hcp Ru was studied in PET-MAD-S 1.6 (machine-learned potential) (remark: without LO-TO splitting), where its ω_max(Γ) equals 228 cm^-1.

α-quartz O2Si was studied in DFT (LDA), where its atomic volume equals 11.4 Å³ per atom. Experiment gives O2Si (P3221) a volume of 12.56 Å³/atom (298 K, diffraction).

Within DFT (LDA), B3GaN2P2 in Pmm2 (external pressure of 8 GPa) is found to have a calculated smallest valence-to-conduction band gap at the same k-point of 0.696 eV.

BaO2Sr in R-3m was studied in DFT-PBEsol (remark: doubtful: the cell is unstable against strain in DFT), where its stiffness matrix element C11 equals 59.71 GPa, its stiffness matrix element C12 equals 22.93 GPa, its stiffness matrix element C13 equals 26.71 GPa, its stiffness matrix element C33 equals 149.7 GPa and its stiffness matrix element C44 equals -56.00 GPa.

CoNi4Si10 in Immm ((010) plane strained biaxially by +2%) was studied in DFT-PBEsol, where its unit-cell parameter a equals 3.872 Å, its b lattice parameter equals 5.222 Å, its c equals 19.34 Å, its mass per unit volume equals 4.878 g/cm3, its mean distance to the closest neighbouring atom equals 2.317 Å and its d_min(Si–first shell) equals 2.304 Å.

Within DFT (LDA), a free-standing 2D crystal of BiS3Sb (ε_biax = +0.8% in plane) (remark: doubtful) is found to have an E_vac − E_VBM of 6.08 eV.

A free-standing 2D crystal of GaInSe2 (uniaxial strain of -1.6% in the sheet plane, transverse to the shortest primitive vector) was studied in DFT-PBE (remark: doubtful), where its E_vac − E_VBM equals 5.86 eV.

MoReS4 in P-3m1 was studied in PBE+D3(BJ), where its atomic volume equals 17.1 Å³ per atom.

SiSn in P-6m2 was studied in DFT (LDA), where its atomic volume equals 26.6 Å³ per atom.

Within PBE0@PBE, HfS2 in Fd-3m is found to have a calculated band-gap energy of 2.24 eV. In experiments on HfS2 (1T layered, P-3m1), the band gap is 2.0 eV.

Within DFT-PBEsol, CuAu-ordered AlGaN2 ((110) plane strained biaxially by +1.5%) is found to have a unit-cell parameter a of 3.140 Å, a c of 4.489 Å, a mass per unit volume of 4.683 g/cm3, a mean distance to the closest neighbouring atom of 1.917 Å, a d_min(N–first shell) of 1.904 Å and a distance from N to its farthest first-shell neighbor of 1.956 Å.

Within DFT-PBE, MgSe2Zn in P3m1 is found to have an average electron effective mass of 0.13 m₀.

KLaO6Ti2 in Fm-3m was studied in DFT-PBEsol, where its Voigt–Reuss–Hill shear modulus equals 113.3 GPa, its E_Hill equals 284.2 GPa, its energy relative to the Amm2 phase equals 55.58 meV/atom, its Poisson's ratio (Hill) equals 0.255 and its longitudinal wave speed cL in a polycrystal equals 8.111 km s⁻¹.

Within DFT-PBEsol, CNNbTi in P3m1 is found to have a ΔEf of -0.85 eV per atom.

Within DFT-PBEsol, rock-salt AlAs ((001) plane strained biaxially by -1.5%) is found to have a mass per unit volume of 4.788 g/cm3, a mean distance to the closest neighbouring atom of 2.586 Å, a d_min(As–first shell) of 2.586 Å, a distance from As to its farthest first-shell neighbor of 2.642 Å and an ε⊥ (normal to the (001) plane) of 0.617 %. In experiments on unstrained AlAs (zincblende, F-43m), the density is 3.76 g/cm³.

GeSSe in P3m1 was studied in r²SCAN+rVV10 (remark: without LO-TO splitting), where its ω_max(Γ) equals 365 cm^-1.